Compound & Space group & Case & measured & Theory & Remark & Result \\
\hline
Ba3MgNb2O9 & P-3m1 & - & - & B3LYP & - & electronic permittivity 4.21 \\
NaBa$_4$Sb$_3$O$_{12}$ & Im-3m, No. 229 & - & - & PBE0 & - & electronic permittivity 3.78 \\
rock-salt AgF & Fm-3m, No. 225 & - & zone-centre TO phonon = 5.1 THz (NaCl structure) & MS2 & without LO-TO splitting & top optical phonon 187 cm⁻¹ \\
aragonite CaCO$_3$ & Pnma, No. 62 & at the r2SCAN geometry & CaCO3 (R-3c): electronic permittivity = 2.17 (along c, infrared reflectance) & HSE06 & on the structure from r²SCAN & electronic permittivity 2.67 \\